Simulation summary

the rubidium yttrium sulfide RbYS₂ (R3m) was studied in r²SCAN, where its volume equals 27.5 Å³ per atom. When RbYS2 (R-3m) is measured, the volume is 26.95 Å³/atom (302 K, diffraction).
the zirconium titanium silicide ZrTiSi (I4/mmm) (-1.2% (001) biaxial strain) was studied in DFT-LDA, where its volume equals 16.4 Å³ per atom.
Within GGA-PBEsol, Pb₄Se₂SnTe₃ (R3m) (-3% (0001) biaxial strain) is found to have a volume of 30.0 Å³ per atom.
CaAg₂ intermetallic (Imma) was studied in optB86b-vdW, where its volume equals 22.6 Å³ per atom. Measurements on it find a volume of 23.05 Å³/atom (diffraction).
Within MACE-MPA-0 (machine-learned potential), the iron gallium selenide FeGa₂Se₄ (P4̄2m) (remark: not the ground state) is found to have a volume of 24.6 Å³ per atom.
B19 PtTi (Pmma) was studied in r²SCAN+rVV10, where its volume equals 15.3 Å³ per atom. In experiments on PtTi (Pm-3m), the volume is 16.26 Å³/atom (diffraction).
K2N2Cl (C2/m) was studied in DFT-LDA, where its volume equals 21.1 Å³ per atom.
Within r²SCAN, the tantalum niobium vanadium oxide TaNbV₂O₁₀ (Amm2) is found to have a volume of 15.4 Å³ per atom.
Within DFT-LDA, the tin molybdenum sulfide SnMoS₄ (Cm) (+4.5% (100) biaxial strain) is found to have a volume of 20.1 Å³ per atom.
the strontium magnesium antimonide SrMgSb (I4/mmm) (at 8 GPa) was studied in r²SCAN, where its volume equals 25.7 Å³ per atom.
Within GGA-PBEsol, Sc3Ir3Co3AlIn2 (Imm2) is found to have a volume of 14.9 Å³ per atom.
As₄GeMg₂Si (I4̄) was studied in CAM-B3LYP, where its volume equals 24.0 Å³ per atom.
Within GGA-PBEsol, AsBi₃Nb₃Ta (Pmm2) is found to have a volume of 21.1 Å³ per atom.
GeN₂Sn (I4̄2d) was studied in PET-MAD-S 1.6 (machine-learned potential), where its volume equals 14.4 Å³ per atom.
boron nitride (BN) (F4̄3m) (ε_[111] = -0.5%, uniaxial) was studied in r²SCAN, where its volume equals 5.9 Å³ per atom. Experimentally, unstrained BN (F-43m) has a volume of 5.91 Å³/atom (diffraction).
Br₄Cl₂LuRb₃ (P1̄) was studied in HISS, where its volume equals 38.2 Å³ per atom.
Within HSE, AgB₂CuS₄ (I4̄) is found to have a volume of 15.2 Å³ per atom.
Within CHGNet 0.3.0+D3(BJ) (machine-learned potential), sodium diselenide (NaSe) (Cmce) (remark: doubtful: it relaxed to a cell whose proportions differ from the given one's by over 8%) is found to have a volume of 22.3 Å³ per atom.
Within r²SCAN, the strontium indium gallium selenide SrInGaSe₄ (I222) is found to have a volume of 28.4 Å³ per atom.
Within mBEEF, LaAu2ZnGa (F222) is found to have a volume of 20.7 Å³ per atom.
beta-vanadium pentoxide was studied in r²SCAN+rVV10, where its volume equals 11.1 Å³ per atom. As measured, V2O5 (Pmmn) has a volume of 12.65 Å³/atom (diffraction).
Within GGA-PBEsol, Ba₂Ge₅Pd₂Si (Amm2) is found to have a volume of 20.8 Å³ per atom.
the tin silicide SnSi₂ (I4̄m2) was studied in DFT-LDA, where its volume equals 23.9 Å³ per atom.
Hf₂Se₅Te (Pm) was studied in BEEF-vdW, where its volume equals 26.5 Å³ per atom.
Pt2CuAl3 (P-3m1) was studied in HSE, where its volume equals 14.0 Å³ per atom.
Within PET-OMat-S (machine-learned potential), AlB₂InP₄ (Pmm2) (at 10 GPa) is found to have a volume of 15.6 Å³ per atom.
TiZn intermetallic (P4/nmm) was studied in r²SCAN+D3(BJ)-ATM, where its volume equals 15.2 Å³ per atom.
Within PET-MAD-S 1.6 (machine-learned potential), ε-tantalum nitride (P6̄2m) (at 8 GPa) is found to have a volume of 11.1 Å³ per atom. Experimentally, TaN (P-62m) at ambient pressure has a volume of 11.34 Å³/atom (diffraction).
the zinc tungsten nitride ZnWN₂ (P6₃/mmc) was studied in GAM, where its volume equals 10.1 Å³ per atom.
the manganese nitride Mn₆N (P3̄1m) was studied in r²SCAN+rVV10, where its volume equals 9.7 Å³ per atom.
Within PET-OMAD-S (machine-learned potential), delafossite CuLaO₂ (R3̄m) is found to have a volume of 18.0 Å³ per atom. As measured, CuLaO2 (R-3m) has a volume of 18.10 Å³/atom (diffraction).
Within vdW-DF-C09, α-AlF3 (R-3c) is found to have a volume of 10.2 Å³ per atom. In the lab, it shows a volume of 10.90 Å³/atom (diffraction).